Calculated properties

ordered Ta0.75Nb0.25C (Cmmm), Sn(Ta) defect (site 2 of 2), 1 in every 12 substituted by PBEsol -> DOS within ~0.4 eV of E_F 0.325 states/eV per atom
Cu2Ga2SeS3 (I4/mmm) by PBEsol -> DOS within ~0.4 eV of E_F 0.374 states/eV per atom
Li3N (P6/mmm) by PBEsol -> cell parameter a 3.609 Å, cell parameter along the c axis 3.849 Å; vs experiment: a = 3.648, c = 3.875 Å (293 K, powder X-ray diffraction)
BiCuSeO (P4/nmm), Co(Cu) defect, 1 in every 8 substituted by HSE06 -> computed energy gap between occupied and unoccupied states 0.508 eV, total spin magnetic moment of the cell 2.003 Bohr magnetons, largest local magnetic moment (spin contribution) 1.921 Bohr magnetons
3R-MoS2 (R3m), sheet, 4 layers by PBE+D3(BJ) (remark: doubtful) -> ionization potential 5.3 eV; vs experiment: MoS2 (2H monolayer, P63/mmc): ionisation energy = 6.02 eV (monolayer, UPS)
Cd3Br4Cl2 (P-1), sheet, 1 layer by LDA -> conduction band minimum below the vacuum level 4.1 eV
Te, (0001)-oriented film, t ≈ 14 Å, outermost Te atoms replaced with Se by r2SCAN -> E_vac − E_F 5.1 eV
MoSTe (R3m), free-standing 2D crystal, 1L by r2SCAN (remark: doubtful) -> conduction band minimum below the vacuum level 3.3 eV
GeTe (Pnma) by PBE -> V/N 28 A^3/atom; vs experiment: GeTe (Fm-3m): volume = 27.27 Å³/atom (diffraction)
ordered Mg0.25Cd0.25Zn0.5O (P3m1) by PBE+D3 (remark: doubtful: it includes the strain energy of another functional's geometry) -> E_form -1.7 eV/atom
MoO3 (Pm-3m), neutral Cu interstitial, 32-atom cell by r2SCAN -> DOS within ~0.4 eV of E_F 0.240 states/eV per atom
HfTa2C3 (P-3m1), V(C) (q = 0) defect (next to 6 Ta), periodic cell with 24 atoms by LDA -> DOS within ~0.4 eV of E_F 0.288 states/eV per atom
ordered Ga1.5Al0.5O3 (Cm) by r²SCAN+D4 (remark: doubtful: it includes the strain energy of another functional's geometry) -> E_form -2.5 eV/atom
ordered Zn0.75Cd0.25O (P-43m) by PBE -> isotropic aggregate V_P 5.287 km/s, transverse elastic wave velocity in the polycrystal 2.379 km/s, θ_D^el 336.8 K
ordered AlSb0.5As0.5 (P-4m2), V(Sb) (q = 0) defect, 32-atom simulation cell, with respect to the elemental phases by LAK (remark: doubtful: it includes the strain energy of another functional's geometry) -> E_f 3.6 eV
(11-20) ordered Mg0.5Cd0.5Se surface (P3m1), film thickness 6.5 Å by HSE06@PBE -> computed E_g 3.0 eV
ordered NiGe0.5Si0.5 (P2_1) by PBEsol -> cell parameter a 4.581 Å, unit-cell edge length b 4.527 Å, cell parameter along the c axis 4.602 Å, ρ_calc 7.593 g/cm3, mean NN distance 2.362 Å, angle β between the conventional lattice vectors a and c 91.32 °
(001) rock-salt NaF surface, film thickness 4.5 Å by r²SCAN+D3(BJ) (remark: doubtful: it includes the strain energy of another functional's geometry) -> γ_surf 0.5 J m⁻²
SnSi4C5 (P3m1), B substituting for C (site 3 of 5), 1 in 20 by PBE -> computed largest energy gap near the Fermi level 1.126 eV, computed energy gap between occupied and unoccupied states 0.000 eV
Fe5Co2 (Fmmm), Pt substituting for Co, under +1.2% of biaxial strain in the (001) plane ({110} on the underlying cubic axes), 12.5% Pt by PBE -> cell parameter a 2.871 Å, unit-cell edge length b 4.078 Å, cell parameter along the c axis 28.18 Å, average bond length at the dopant site (8 nearest neighbors) 2.525 Å, lattice volume change on a per-atom basis 0.973 %
YLuAsBi (R3m), (11-20) surface, 4.2 Å film by PBE -> ionization potential 4.3 eV
Al, (0001)-oriented film, t ≈ 12 Å, outermost Al atoms replaced with In by revPBE -> DOS within ~0.2 eV of E_F 0.466 states/eV per atom
(11-20) CaAl2Si2 surface (P-3m1), film thickness 4.1 Å by PET-MAD-S 1.6 (machine-learned potential) -> γ_surf 1.0 J m⁻²
ordered In0.2Al0.8P0.6As0.4 (R3m) by PET-OMat-S (machine-learned potential) -> θ_D^el 400.8 K
(11-20) YAl2Si2 surface (P-3m1), film thickness 10.4 Å by PBEsol -> γ_surf 1.2 J m⁻²
(111) antifluorite Mg2Si surface, film thickness 18.3 Å by PBEsol -> ionization potential 3.3 eV
SnPbSSe, sheet by WC (remark: doubtful: it includes the strain energy of another functional's geometry) -> E_form -0.4 eV/atom
sulvanite-type Cu3TaS4 by r2SCAN -> ρ_calc 5.008 g/cm3, mean NN distance 2.325 Å, cell parameter a 5.493 Å, average distance from S to its 4 nearest neighbors 2.343 Å; vs experiment: a = 5.514 Å (powder)
Mg2AlNbO6 (R3) by PBE -> bulk modulus B_0 161 GPa
Li2AgSn (Fm-3m), V(Sn) (q = 0) defect, periodic cell with 32 atoms by PBE -> DOS within ~0.4 eV of E_F 0.338 states/eV per atom
K2MgZnF6 (Fm-3m) by SevenNet-l3i5 (machine-learned potential) -> θ_D^el 457.7 K
(11-20) Si3C surface (P3m1), film thickness 8.4 Å by PBEsol -> ionization potential 4.6 eV